Simulation summary

AM05 run on Y3Sc2InN6, (010) film, about 7 Å thick ({110} on the underlying tetragonal axes), with Al for the outermost Y finished: VBM depth below vacuum = 4.51 eV
DFT (PBEsol) run on AgAsO2(001) surface [C2, No. 5], 6.3 Å slab finished: VBM depth below vacuum = 5.16 eV
DFT (PBE) run on Bi2OS2, neutral O monovacancy in a sheet, supercell size: 20 atoms finished: VBM depth below vacuum = 4.29 eV
rSCAN run on PbCl2-type ThS2(001) surface [Pnma, No. 62], 12.8 Å slab finished: VBM depth below vacuum = 5.43 eV
DFT (PBEsol) run on beta-Sn3N4(0001) surface, 8.6 Å slab finished: VBM depth below vacuum = 5.79 eV [experiment: Sn3N4 (Fd-3m): ionisation energy 5.9 eV (film)]
DFT (LDA) run on chalcopyrite CuAlSe2(110) surface, 5.9 Å slab finished: VBM depth below vacuum = 5.71 eV
DFT (LDA) run on SrCdGeTe4, (100) thin film, thickness: approx. 13 Å, indexing: ordered cell, substitution: S for outermost Te finished: VBM depth below vacuum = 5.57 eV
PBE+D3(BJ) run on In4Se3S [Cm, No. 8], 2D slab, 1 monolayer (remark: doubtful) finished: VBM depth below vacuum = 6.05 eV
DFT (r2SCAN) run on scheelite HfGeO4(101) surface, 8.8 Å slab finished: VBM depth below vacuum = 6.53 eV
optB86b-vdW run on BiI3 [P-31m], sheet, 1 layer finished: VBM depth below vacuum = 6.58 eV [experiment: BiI3 (R-3): ionisation energy 6.3 eV (film, ultraviolet photoelectron spectroscopy)]
RPBE run on anatase TiO2 [I41/amd], (110) surface, 9.3 Å film finished: VBM depth below vacuum = 6.58 eV [experiment: TiO2 (anatase, I41/amd): ionisation energy 7.3 eV (valence band maximum relative to vacuum)]
PBEsol+D3 run on cubic CdTe(110) surface [F-43m, No. 216], 13.8 Å slab finished: VBM depth below vacuum = 5.32 eV [experiment: ionisation energy 5.8 eV ((110) face)]
rev-vdW-DF2 run on BAs [P63/mmc, No. 194], 2D slab, N = 2 layers finished: VBM depth below vacuum = 5.14 eV
DFT (PBE) run on chalcopyrite CuGaSe2(110) surface [I-42d, No. 122], 4.0 Å slab finished: VBM depth below vacuum = 5.32 eV
PBE0@PBE run on SnPtS4, 2D slab finished: VBM depth below vacuum = 7.05 eV
WC run on CdSiCTe(11-20) surface [R3m, No. 160], 3.9 Å slab finished: VBM depth below vacuum = 5.34 eV
hybrid DFT (HSE06) run on Li2Zn2PAs(11-20) surface [R3m, No. 160], 6.2 Å slab finished: VBM depth below vacuum = 4.64 eV
DFT (PBE) run on Bi2Br3I3, 2D slab (remark: doubtful) finished: VBM depth below vacuum = 6.75 eV
HSE06@PBE run on Ga3P2As(11-20) surface [P3m1, No. 156], 5.9 Å slab finished: VBM depth below vacuum = 5.70 eV
DFT (PBEsol) run on Ba2CaB2O6(100) surface [C2/m, No. 12], 12.6 Å slab finished: VBM depth below vacuum = 4.09 eV
DFT (r2SCAN) run on InBPAs(11-20) surface [P3m1, No. 156], 7.4 Å slab finished: VBM depth below vacuum = 5.03 eV
SCAN run on InN, (11-20) thin film, ca. 7 Å thick finished: VBM depth below vacuum = 5.57 eV
HSE06@PBE run on In2GaP2As [Imm2], (100) surface, 4.2 Å film finished: VBM depth below vacuum = 5.77 eV
PBE+D3(BJ)+SOC run on zinc blende MgSe(110) surface [F-43m, No. 216], 8.4 Å slab finished: VBM depth below vacuum = 6.22 eV